Simulation summary

## TaMnCrS6 (Cm, No. 8)
optB86b-vdW results
remark: doubtful: it includes the strain energy of another functional's geometry
heat of formation: -0.9 eV atom⁻¹

## ordered Si0.5Sn0.5 (Pnnm, No. 58)
GGA-PBEsol results
remark: doubtful: the gap is so narrow that the bands may be crossed or inverted
calculated smallest valence-to-conduction band gap at the same k-point: 0.121 eV

## CaCdZnS3 (Cm, No. 8)
PET-OMAD-S (machine-learned potential) results
remark: without LO-TO splitting
top zone-centre optical mode: 309 cm-1

## Na2AgNbO4 (I-42m, No. 121)
r²SCAN results
calculated Eg: 2.2 eV

## BaScAgS2Se (Cmcm, No. 63)
r²SCAN+D3(BJ) results
relative permittivity εr (electronic contribution, averaged over directions): 6.822
orientationally averaged refractive index in the long-wavelength limit: 2.612

## 1T-SnSe2, under +4.5% shear between [11-20] and [1-100]
r²SCAN+rVV10 results
calculated Eg: 0.7 eV
expt.: unstrained SnSe2 (1T layered hexagonal (trigonal), P-3m1): band gap 1.0 eV (optical absorption)

## ordered MgGa1.5Al0.5O4 (R3m, No. 160), (0001) plane strained biaxially by -2.25%, remaining dimensions unchanged
AM05 results
calculated smallest valence-to-conduction band gap at the same k-point: 3.600 eV

## Mg4Bi2AsPO12 (Amm2, No. 38)
HISS+SOC results
calculated Eg: 5.1 eV

## ordered CoNiAs0.75P0.25 (I4mm, No. 107)
vdW-DF2 results
remark: doubtful: the average over energy may be far from the value at the Fermi level itself, and can even change the other way
DOS near EF (about ±0.4 eV): 0.714 states/eV per atom

## Mn2Sn (P4/nmm)
r²SCAN results
remark: doubtful
heat of formation: 0.0 eV atom⁻¹

## RbOsF6 (R-3)
r²SCAN results
largest local magnetic moment (spin contribution): 1.675 μ_B

## AgPdGa (P-6m2, No. 187), same cell size and shape as MgPdGa
DFT-LDA results
DOS near EF (about ±0.2 eV): 0.353 states/eV per atom
average band velocity magnitude at EF: 8.827 10⁵ m/s

## Cu2CdSnSe3Te (Cm, No. 8), -1% equibiaxial strain in (010)
r²SCAN results
remark: without LO-TO splitting
top zone-centre optical mode: 224 cm-1

## W2N (P63/mmc)
HSEsol results
remark: without LO-TO splitting
top zone-centre optical mode: 620 cm-1

## ordered Ga0.2Al0.8P0.4As0.6 (I-4m2, No. 119)
GFN1-xTB (tight binding) results
average volume per atom: 22 A^3/atom

## Cu2O (Fm-3m, No. 225)
r²SCAN+rVV10 results
average volume per atom: 11 A^3/atom
expt.: Cu2O (Pn-3m): volume 12.97 Å³/atom (diffraction)